With GFN1-xTB (tight binding), we obtain for ordered InP0.8As0.2 (space group R3m, #160) ((0001) plane strained biaxially by -1.5%) a volume of 26.4 Å³/atom.

Calculations on ordered Hg0.5Zn0.5Se0.5Te0.5 (space group R3m, #160) with MACE-MPA-0 (machine-learned potential) yield a volume of 30.2 Å³/atom.

With AM05, we obtain for cubic SrTiO3 (space group Pm-3m) a volume of 11.9 Å³/atom. Experimentally, SrTiO3 (Pm-3m) has a volume of 11.91 Å³/atom (diffraction).

With DFT-PBEsol, we obtain for Cd3ZnS3Se (space group R3m) (+1.6% biaxial strain in the (10-10) plane) a volume of 24.4 Å³/atom.